HfTi2MoSi4 in Pmmm was studied in LAK, where its calculated band gap equals 0.00 eV.
Within BLYP, orthorhombic CrYO₃ in Pnma, #62 ((001) biaxial strain, ε = +3%) (remark: not the ground state) is found to have a largest spin moment on one atom of 2.641 μB. As measured, CrYO3 (Pnma) has an ordered moment of 2.45 μB (for Cr, at 12 K, by neutron diffraction, on a powder).
Within MACE-MPA-0 (machine-learned potential), rhombohedral PbSnTe₂ in R3̄m, #166 (remark: without LO-TO splitting) is found to have a highest zone-center phonon frequency of 106 cm⁻¹. In experiments on Pb0.5Sn0.5Te (alloy, cubic rocksalt, Fm-3m), the highest zone-centre phonon is 41.13 cm⁻¹ (300 K, inelastic neutron scattering).
Within PET-OMat-S (machine-learned potential), orthorhombic NiRu₃ in Immm, #71 (remark: without LO-TO splitting) is found to have a highest zone-center phonon frequency of 303 cm⁻¹.
hexagonal ReMoS₄ in P6̄m2, #187 (P = 6 GPa) was studied in rev-vdW-DF2, where its volume equals 16.1 Å³ per atom.
Within DFT (LDA), CsCl-type CsI is found to have a calculated band gap of 3.77 eV. As measured, it has a band gap of 6.37 eV.
InScGaAlO6 in R3 was studied in DFT-PBEsol, where its lattice constant a equals 5.127 Å, its lattice constant c equals 13.95 Å, its density equals 5.527 g/cm³ and its mean distance to the nearest neighbour equals 1.953 Å.
Within MACE-MPA-0+D3(BJ) (machine-learned potential), monoclinic SnZrHf₂S₈ in P2/m, #10 (+3.6% biaxial strain in (001), no Poisson relaxation) is found to have an energy relative to the unstrained cell of 29.43 meV/atom and a mean in-plane stress, positive in tension of 5.382 GPa.
Within DFT-PBEsol, monoclinic ZrHfCo₄Si₄ in C2/m, #12 ((010) biaxial strain, ε = +1%) is found to have a density of states within about 0.2 eV of the Fermi level of 0.505 states/eV per atom, an energy relative to the unstrained cell of 2.897 meV/atom and a mean in-plane stress, positive in tension of 3.531 GPa.
antifluorite Na₂Se ((110) biaxial strain, ε = +2%) was studied in HSE06@PBE, where its calculated smallest direct gap equals 2.811 eV.
rhombohedral PbGaTe in R3̄m, #166 was studied in DFT (LDA) (remark: without LO-TO splitting), where its highest zone-center phonon frequency equals 219 cm⁻¹.
Within DFT-PBEsol, rhombohedral Al₂In₃P₅ in R3m, #160 ([0001] axis strained uniaxially by +1.6%) is found to have a calculated band gap of 1.04 eV. Experiment gives Al2In3P5 (alloy, P63mc) a band gap of 2.23 eV (nanostructure, 300 K, photoluminescence).
Within PBE+D3(BJ), WMoSe2Te2 in P3m1 is found to have a calculated smallest direct gap of 1.173 eV.
zinc-blende NbN in F-43m was studied in DFT-PBEsol, where its density of states within about 0.2 eV of the Fermi level equals 0.685 states/eV per atom and its mean Fermi velocity equals 3.788 10⁵ m/s.
Within DFT-PBEsol, orthorhombic Ru₃W₂ in Fmmm, #69 (at the lattice parameters of W₂Mo₃) is found to have a density of states within about 0.2 eV of the Fermi level of 1.515 states/eV per atom.
Within PET-OMat-S (machine-learned potential), rhombohedral Ti₄CaS₈ in R3̄m, #166 ([112̄0] axis strained uniaxially by +1%) is found to have an energy relative to the unstrained cell of 0.717 meV/atom and a uniaxial stress, positive in tension of 1.044 GPa.
Within DFT-PBEsol, orthorhombic Al₇Ru₂Nb₃ in Fmmm, #69 ((100) biaxial strain, ε = -0.5%) is found to have a density of states within about 0.4 eV of the Fermi level of 0.691 states/eV per atom, an energy relative to the unstrained cell of 0.845 meV/atom and a mean in-plane stress, positive in tension of -1.542 GPa.
Within PW91, Si4C3Ge in P-43m (remark: doubtful: it includes the strain energy of another functional's geometry) is found to have a formation energy of 0.20 eV per atom.
rhombohedral Nb₂Ti₅C₃N₄ in R3m, #160 (P = 4 GPa) was studied in DFT-PBE, where its change in volume equals -1.417 %.
SnSiO4 in Cmmm was studied in DFT-r2SCAN, where its lowest optical phonon at the zone centre (negative if imaginary) equals 150.4 cm⁻¹.
Within DFT (LDA), monoclinic Zn₃Hg₂CdO₆ in Cm, #8 ((100) biaxial strain, ε = -1.5%) is found to have an energy relative to the unstrained cell of 2.138 meV/atom and a mean in-plane stress, positive in tension of -1.641 GPa.
CsSrBr3 in P1 was studied in PBE0@PBE, where its calculated band gap equals 6.05 eV.
diopside (MgCaSi₂O₆) ((001) biaxial strain, ε = -2%) was studied in DFT (LDA), where its mean electron effective mass equals 0.45 electron masses.
Within SCC-DFTB (tight binding), Ag in Fm-3m (at 3 GPa) is found to have a volume of 18.7 Å³ per atom. As measured, Ag (Fm-3m) at ambient pressure has a volume of 16.87 Å³/atom (diffraction).
Within r²SCANh, orthorhombic Sn₂SSe in Pmn2₁, #31 (P = 4 GPa) is found to have a calculated band gap of 1.11 eV.
GaAlAs2 in P3m1 (+3.6% biaxial strain in the (0001) plane) was studied in HSE06@PBE, where its calculated smallest direct gap equals 1.065 eV.
Within DFT-PBE, monoclinic NbYO₄ in P2/c, #13 ((010) biaxial strain, ε = +0.75%) is found to have a calculated band gap of 3.39 eV. As measured, NbYO4 (C2/c) has an optical gap of 4.4 eV (at an unstated temperature, from Tauc plots of transmittance, on a single crystal).
SiO2 in Fd-3m (-1.2% uniaxial strain along [001]) was studied in B3LYP, where its calculated band gap equals 7.32 eV. Experiment gives unstrained SiO2 (amorphous) a band gap of 8.8 eV (photoconductivity threshold taken as the gap).
Within MACE-MPA-0 (machine-learned potential), rhombohedral ZrTaSi₂ in R3̄m, #166 ((0001) biaxial strain, ε = +1%) (remark: without LO-TO splitting) is found to have a highest zone-center phonon frequency of 340 cm⁻¹.
Within PBE+SOC, tetragonal PbSn₃Se₂Te₂ in I4/mmm, #139 ((001) biaxial strain, ε = +3%) is found to have an energy relative to the unstrained cell of 18.68 meV/atom and a mean in-plane stress, positive in tension of 2.977 GPa.
Within MACE-MPA-0 (machine-learned potential), a 2D form of InGe₂SbS₅ (under an in-plane biaxial strain of +1.2%) is found to have an energy relative to the unstrained cell of 1.915 meV/atom and a mean in-plane stress, positive in tension of 1.742 N/m.
Within DFT-r2SCAN, PbGe in F-43m is found to have a density of states within about 0.2 eV of the Fermi level of 0.149 states/eV per atom.